Q: What does PBE+D3(BJ) give for InGaSe2 (P3m1)?
A: The calculated direct gap Eg,dir is 0.332 eV.

Task: estimate the DFT-LDA result for the (001) surface of TiO2(B) (C2/m) (12.7 Å film) (remark: doubtful: the k-points may have missed a band edge, or a crossing of bands).
Answer: IP 7.04 eV
In experiments on TiO2 (P42/mnm), the ionisation energy is 7.57 eV (single crystal, (001) face, UPS work function plus XPS valence-band edge).

Q: What does r2SCAN+rVV10 give for Sn3Ge (P-4m2)?
A: The V/N is 31.7 Å³ per atom.

Task: estimate the r²SCAN result for MoWP2O10 (P4mm).
Answer: density ρ 5.189 g/cm³, avg. NN distance rNN 1.630 Å, lattice parameter along the a axis 6.475 Å, cell length c 3.829 Å, mean nearest-neighbour (NN) separation for molybdenum 1.911 Å and mean nearest-neighbour (NN) separation for tungsten 1.887 Å

Task: estimate the GGA-PBEsol result for the (11-20) surface of GeSi3 (P3m1) (7.7 Å film, hydrogen-capped).
Answer: excess energy per unit surface area vs. the bulk and free H2 molecules 0.222 J m-2

Task: estimate the GGA-PBE result for the (100) surface of Ag2BrI (C2/m) (6.4 Å film) (remark: doubtful: the cells may differ in a second way, such as a distortion that only some of them made, so their differences needn't come from the stated change).
Answer: IP 5.77 eV

Q: What does optB88-vdW give for a neutral O interstitial in CdZnS2 (P3m1) (36-atom cell, from the pure elements) (remark: doubtful: it includes the strain energy of another functional's geometry)?
A: The formation enthalpy is 0.09 eV.

Task: estimate the r2SCAN+D3(BJ)-ATM result for orthorhombic-II ZrO2.
Answer: electron band mass 1.12 mₑ